Calculated properties

- VPtGa in F-43m: DFT (LDA) bulk modulus K 187 GPa
- Cu2CdSiS2Te2 in No. 5, -2% uniaxial strain along [001]: AM05+U calculated minimum direct band gap 0.941 eV
- Ag2CdSiS2Se2 in Fmm2: hybrid DFT (HSE06) calculated energy gap 1.56 eV
- Sb3Al2N5 in No. 119, on the lattice of In3Al2N5: AM05 density of states N(E) averaged over approximately E_F ± 0.2 eV 0.379 states/eV per atom
- Ge3Si in Pmma: rVV10 average volume per atom 23.3 Å³/atom
- FeSi in Pm-3m, +2% biaxial strain in the (111) plane: hybrid DFT (HSE06) (remark: without LO-TO splitting) ω_max(Γ) 378 cm^-1 [experiment: unstrained FeSi (cubic, P213): highest zone-centre phonon 466 cm⁻¹ (single crystal, 20 K, infrared reflectivity with Kramers-Kronig analysis)]
- Cu2CdPbS2Se2 in Fmm2: MS1 density of states N(E) averaged over approximately E_F ± 0.2 eV 0.214 states/eV per atom
- HgCd5Se2Te4 in No. 156: DFT (r2SCAN) electron band mass 0.06 m_e